DFT results

hexagonal GaTe [P63/mmc] by r2SCAN+D3(BJ) => calculated direct band gap 1.178 eV; vs experiment: GaTe (P63/mmc): smallest direct gap = 1.45 eV (film, optical transmission)
HfSnS4 [#156], -0.75% isotropic strain within the (0001) plane by HSE06+D3(BJ) => calculated direct band gap 2.616 eV
ZnTiF6 [#148] by TASK => calculated direct band gap 5.052 eV
CsNa2SbO4 [#121] by RS-DDH => calculated direct band gap 5.850 eV
CsYW2O8 [#164] by PBE0 => calculated direct band gap 7.045 eV
CsRbLi2S2 [#99] by GW (G0W0@HSE06) => calculated direct band gap 4.772 eV
pyrite-type SiN2, +1.2% isotropic strain within the (001) plane by GFN1-xTB (tight binding) => calculated direct band gap 6.892 eV
YInO3 [#62], +1.6% isotropic strain within the (010) plane by r²SCAN => calculated direct band gap 3.334 eV
K2ZnGeCl6 [#146], +3% equibiaxial strain in (10-10), other strain components zero by LDA => calculated direct band gap 3.576 eV
Sr2GeSe3 [P-3m1] by HSE06 => calculated direct band gap 2.211 eV
CaCdBr2 [#166] by DSH => calculated direct band gap 3.236 eV
hexagonal Mg3BN3, -1.5% [1-100] uniaxial strain by HSE06 => calculated direct band gap 2.499 eV
CaCu2Te2 [#164] by BEEF-vdW => calculated direct band gap 1.181 eV
Na2SrS2 [#164] by HSE06 => calculated direct band gap 3.981 eV
ZrPbPtS6 [#156], constrained to the ZrSnPtS6 lattice by HSE06 => calculated direct band gap 1.631 eV
Ba2Lu2O5 [#123], P = 12 GPa by LDA (VWN) => calculated direct band gap 2.125 eV
ordered Cd0.5Hg0.5Se [#160] by HISS => calculated direct band gap 0.820 eV
Ag2HgGeSe3Te [#8], P = 2 GPa by HSE12 => calculated direct band gap 0.801 eV
BaYAgTe3 [Cmcm] by HSE06 => calculated direct band gap 1.706 eV
Bi6WO12 [#148], +4.5% shear deformation between [1-100] and [11-20] by HSE06 => calculated direct band gap 3.634 eV
NaO [#194], P = 1.5 GPa by PBEsol => calculated direct band gap 1.902 eV
Sc2Se2Te [#71], +0.5% isotropic strain within the (100) plane by HSE06 => calculated direct band gap 2.145 eV
CsPS2 [R-3m] by r²SCAN => calculated direct band gap 1.611 eV
LuCuOS [#166] by PBEsol => calculated direct band gap 1.478 eV